1. C15 Rh₂Gd: PET-OMat (a learned potential that was trained on PBE), at its own relaxed structure and not DFT's ΔE_f -0.7 eV atom⁻¹ [experiment: formation enthalpy -196.2 kJ/mol (powder, direct synthesis calorimetry)]
2. monoclinic tungsten trioxide in P2₁/c, #14, on the r2SCAN structure: GLLB-SC calculated minimum direct band gap 3.42 eV [experiment: smallest direct gap 3.5 eV (direct optical gap, photoelectrochemical)]